First-principles data

Calculations on fct PtFe with r2SCAN meta-GGA yield a near-Fermi-level density of states (DOS, window half-width ≈ 0.2 eV) of 0.576 states/eV per atom, a mean Fermi speed of 5.719 10⁵ m/s, a spin polarization ratio near the Fermi energy of -50.00 % and a largest single-site spin moment (m_max) of 3.192 Bohr magnetons. Measurements on PtFe (P4/mmm) find an ordered moment of 2.8 μB (for Fe, by neutron diffraction, on a bulk sample).